{"formula": "Sc₅B₂N₇", "sg": "C2/m", "xc": "PBEsol", "volume [Å^3/atom]": 11}
{"formula": "VPtSe₂Te₂", "sg": "P3m1", "xc": "rev-vdW-DF2", "volume [Å^3/atom]": 23}
{"formula": "GeSi₂N₄", "sg": "Pm", "xc": "PBEsol", "volume [Å^3/atom]": 11}
{"formula": "CrNbC₂", "sg": "R3̄m", "xc": "SevenNet-0 (machine-learned potential)", "volume [Å^3/atom]": 10}
{"formula": "SiCO₄", "sg": "Cmmm", "case": "external pressure of 5 GPa", "xc": "PBEsol+D3(BJ)-ATM", "volume [Å^3/atom]": 7}
{"formula": "cubic SrHfO₃", "sg": "Pm3̄m", "xc": "SevenNet-l3i5 (machine-learned potential)", "volume [Å^3/atom]": 14}
{"formula": "HfNbO4", "sg": "Cmmm", "xc": "SevenNet-0 (machine-learned potential)", "volume [Å^3/atom]": 13}
{"formula": "alpha-MoB", "xc": "LDA", "volume [Å^3/atom]": 10, "experimental value": "volume = 10.23 Å³/atom (diffraction)"}